With r²SCAN, we obtain for K2AgSb (Cmcm, #63) an average volume per atom of 34.2 Å³/atom. As measured, K2AgSb (C2221) has a volume of 33.97 Å³/atom (diffraction). Calculations on Mn3O5 (P-1, #2) with r2SCAN+U yield an average volume per atom of 10.7 Å³/atom. With GGA-PBE, we obtain for Gd2Cl3 (C2/m, #12) an average volume per atom of 28.6 Å³/atom. Experiment gives it a volume of 26.74 Å³/atom (diffraction). With r²SCAN, we obtain for BaIrGe2P (I4mm, #107) an average volume per atom of 20.5 Å³/atom. With HSEsol, we obtain for KNa2Zn3Sb3 (P-6m2, #187) an average volume per atom of 28.3 Å³/atom. With r²SCAN, we obtain for U3Rh2CuZn3H2 (P-62m, #189) an average volume per atom of 16.3 Å³/atom. Calculations on orthorhombic HfV2 (Imma, #74) with GGA-PBE yield an average volume per atom of 16.4 Å³/atom. As measured, HfV2 (Fd-3m) has a volume of 16.54 Å³/atom (diffraction). With r²SCAN, we obtain for Sc4C3 (I-43d, #220) an average volume per atom of 13.3 Å³/atom.